Simulation summary

| compound | space group | system | functional | V/N [A^3/atom] | experiment |
|---|---|---|---|---|---|
| monoclinic ZrO2 | P21/c | +3% biaxial strain in the (001) plane | PET-OMAD-S (machine-learned potential) | 12.0 | unstrained ZrO2 (P21/c): volume 11.74 Å³/atom (diffraction) |
| MgLa4Mn | F-43m | - | PBE | 30.9 | - |
| BaSrHf2O6 | P4/mmm | uniaxial [001] strain of +1% | PBE | 14.5 | - |
| antifluorite lithium selenide | - | - | r2SCAN | 17.8 | volume 18.05 Å³/atom (diffraction) |
| selenium | Pm-3m | - | PBE+D3(BJ) | 21.8 | Se (P21/c): volume 30.28 Å³/atom (diffraction) |
| δ-Pd2Al3 | P-3m1 | - | PET-OMat-S (machine-learned potential) | 16.3 | - |
| HfZrTi2Si2Ge2 | Pm | - | MACE-MPA-0 (machine-learned potential) | 16.7 | - |
| SnBrCl | P4/nmm | - | PBE | 30.4 | - |
| cubic indium(III) phosphide | F-43m | - | SevenNet-0+D3(BJ) (machine-learned potential) | 25.5 | volume 25.03 Å³/atom (diffraction) |
| Mg4TiSnO8 | F-43m | - | PBEsol | 10.9 | - |
| GaAl3N4 | P-43m | +1% (001) biaxial strain | PBE | 11.0 | - |
| GST124 | I-4m2 | - | PBE | 32.8 | - |
| NbRu | P4/mmm | +1.2% uniaxial strain along [110] | PET-OMat-S (machine-learned potential) | 16.1 | unstrained NbRu (P4/mmm): volume 15.88 Å³/atom (diffraction) |
| Ga3AlAs4 | Amm2 | at p = 2 GPa | PBE | 23.2 | - |
| InGaAl2O6 | R3 | -2.4% (10-10) biaxial strain | PBEsol | 9.5 | - |
| PbCdS2 | R-3m | - | LAK | 24.5 | - |